First-principles data

rocksalt stannous sulfide, at 4.5 gigapascals; vdW-DF2; average volume per atom: 25.5 Å^3/atom; vs measured: SnS (Fm-3m) at ambient pressure: volume 24.39 Å³/atom (diffraction)
LuYLi2S4 [#119]; MACE-MPA-0 (machine-learned potential); average volume per atom: 20.0 Å^3/atom